ordered Mg0.5Zn0.5Se, (11-20) slab, film thickness ~8 Å, {110}-oriented with respect to the parent cubic axes | DFT-HSE06 | calculated band gap: 3.33 eV
Y2AlN3 (space group R3, no. 146) | PBE0@PBE | calculated band gap: 4.30 eV
Ga4TeSeS2 (space group Pm, no. 6) | HSE06@PBE | calculated band gap: 1.97 eV
3R-MoSe2 (space group R3m), sheet, 5 layers | LDA (VWN) | calculated band gap: 0.70 eV; vs measured: MoSe2 (3-layer polytype, R3m): optical gap = 1.51 eV (nanostructure, 2 layers, photoluminescence)
GaAlS3 (space group R3c, no. 161) | HSEsol | calculated band gap: 2.59 eV
Ge3Si (space group P63mc) | HSE06@PBE (remark: doubtful: the step to a band edge, which was taken from another method's bands, may not hold here) | calculated band gap: 0.75 eV
FeCu (space group P4/mmm, no. 123), (110) surface plane, 3.5 Å slab | DFT-PBEsol | calculated band gap: 0.00 eV
beta-Ga2Se3, (010) surface plane, 17.5 Å slab | DFT-PBE | calculated band gap: 1.30 eV; vs measured: bulk Ga2Se3 (β, Cc): band gap = 1.98 eV (300 K, indirect, optical absorption)